Compound  Symmetry  Case  Theory  Cell volume per atom [Å³ per atom]  expt.
beta-Zn2BaAs2  I4/mmm, No. 139  -  PBEsol  22  Zn2BaAs2 (Pnma): volume = 23.19 Å³/atom (diffraction)
cubic perovskite SnCsCl3  -  -  PBEsol  34  volume = 33.35 Å³/atom (diffraction)
Sn4SSeTe2  C2/m, No. 12  -  MACE-MPA-0 (machine-learned potential)  29  -
CuInSn  Amm2  -  r²SCAN  21  -
ZrTaSiGe  Pmmm  -  PBE  18  -
BiCuAsCl  R3m, No. 160  -  MACE-MPA-0+D3(BJ) (machine-learned potential)  27  -
orthorhombic tridymite (SiO2)  C2221, No. 20  +2% biaxial strain in the (100) plane  RPBE  16  unstrained SiO2 (C2221): volume = 15.08 Å³/atom (diffraction)
GeSi3O8  Immm, No. 71  -  PBEsol  8  -
InLi3Se2  Cmme  at 1 GPa  MACE-MPA-0 (machine-learned potential)  25  -
Co2PdPbO4  P2/m, No. 10  -  PBEsol  11  -
AlYO3  R3m, No. 160  -  PBE  12  AlYO3 (P63/mmc): volume = 12.34 Å³/atom (diffraction)
spinel CdIn2O4  Fd-3m  -2% biaxial strain in the (110) plane  PBE  14  unstrained CdIn2O4 (Fd-3m): volume = 13.75 Å³/atom (diffraction)
Sn3Na  Pm-3m, No. 221  -  PBEsol  26  -
rocksalt GeSe  -  -  PBEsol  22  GeSe (Pnma): volume = 22.57 Å³/atom (diffraction)
Ga2PSb  P-4m2  +1.5% biaxial strain in the (001) plane  LDA  24  -
Ga2InSc2Y2N7  Imm2, No. 44  +1% biaxial strain in the (010) plane  MACE-MPA-0 (machine-learned potential)  12  -
RuFe  Pm-3m, No. 221  -  MACE-MPA-0 (machine-learned potential)  13  -
PtTiSSe3  P3m1, No. 156  -  PBEsol+D3(BJ)-ATM  19  -
Mn3Sr2BaO9  P63/mmc, No. 194  -  PBE+U  12  -
InCuPCl  P-6m2, No. 187  -  SevenNet-0 (machine-learned potential)  24  -
zincblende CuBr  -  -0.8% uniaxial strain along [110]  BLYP  26  unstrained CuBr (F-43m): volume = 23.09 Å³/atom (diffraction)
AlGaTi2  Cmmm, No. 65  +1.5% biaxial strain in the (100) plane  PBE  16  -
CdI2-type TiTe2  -  +2.4% uniaxial strain along [1-100]  PBE+D3(BJ)  25  unstrained TiTe2 (P-3m1): volume = 26.76 Å³/atom (diffraction)
TiFeLa2S6  Fm-3m, No. 225  at 3 GPa  PBEsol  18  -